Computed values

r²SCAN run on ThSn2N(102) in P4/nmm, tetragonal finished: surface energy = 0.7 J/m2
r2SCAN+rVV10 run on BaSr3CdZn3Sn19 in R3m finished: magnetic moment = 0.0 μB/atom
r²SCAN run on CoGa(11-20) in R-3m, rhombohedral finished: surface energy = 1.6 J/m2
r2SCAN+rVV10 run on KSbSeS in P1 finished: magnetic moment = 0.0 μB/atom
r²SCAN run on Cs4VSe4(110) in P-42_1c, tetragonal (remark: may be polar) finished: surface energy = 0.2 J/m2
GGA-PBEsol run on Nd2BeO3 in Immm, orthorhombic (remark: 4f moments left out) finished: magnetic moment = 0.0 μB/atom
GGA-PBEsol run on Ti2B2C(10-10) in P6_3/mmc, hexagonal finished: WF = 4.3 eV
r²SCAN run on LiPdSb in P6_3/mmc, hexagonal finished: magnetic moment = 0.0 μB/atom
r2SCAN+rVV10 run on CdMoSeO6 in P2_12_12, orthorhombic finished: ρ_calc = 5.36 g/cc, signed distance to the hull of all other phases (positive above) = 60 meV per atom, cohesive energy per atom = 4.53 eV atom⁻¹
r²SCAN run on KBO2 in R-3c, rhombohedral finished: calculated smallest direct gap = 4.80 eV
HSE06+D3 run on InTe in P6_3/mmc, hexagonal finished: calculated smallest direct gap = 1.08 eV, ρ_calc = 5.93 g/cc, signed distance to the hull of all other phases (positive above) = -18 meV per atom [lab value: InTe (I4/mcm): density 6.29 g/cm³ (298 K); InTe (P63/mmc): band gap 1.8 eV (film, 2 layers, scanning tunnelling spectroscopy)]
Boltzmann transport at a constant relaxation time (r2SCAN's bands fitted to HSE06's, with spin-orbit coupling) run on Sb2Te3 in Pnma, orthorhombic, temperature: 600, bands: hse06, doping: 19 finished: thermoelectric power from the band structure alone for 10¹⁹ holes/cm³ at 600 K = 290 μV K⁻¹, conductivity mass of holes (p = 10¹⁹ cm⁻³, T = 600 K) = 0.35 m₀, Nv*K* (p-type, 10¹⁹ cm⁻³, 600 K) = 1.6, maximum p-type power factor at 600 K (τ = 10 fs) = 13.2 μW/(cm K²), peak thermoelectric power factor (PF) for holes along the most favourable axis at 600 K with a constant relaxation time of 10 fs = 17.2 μW/(cm K²), p-type PF_best/PF_worst at 600 K and the optimal doping for the best axis = 1.5
r2SCAN+U run on MnPtO4 in P2/m, monoclinic (remark: the magnetic order is undecided) finished: magnetic moment = 0.5 μB/atom
r2SCAN+rVV10 run on InSnSiAs(11-20) in R3m, rhombohedral finished: surface energy = 0.9 J/m2
r²SCAN run on PbO in Ibam, orthorhombic finished: V/N = 21 Å³ per atom [lab value: PbO (P4/nmm): volume 19.83 Å³/atom (295 K, diffraction)]
r²SCAN run on HfTaC2 in R-3m, rhombohedral finished: lowest principal value of ρe-ph at 300 K from the r2SCAN functional = 15.41 uOhm cm, ρ_max/ρ_min over crystal directions in r2SCAN = 1.11, Ziman resistivity ρe-ph at T = 77 K (r²SCAN) = 2.05 uOhm cm, r2SCAN phonon-limited TCR at 300 K = 0.439 % per K, Drude momentum relaxation time at T = 300 K calculated with r²SCAN = 7.1 fs, Drude plasma frequency calculated with r2SCAN = 6.45 eV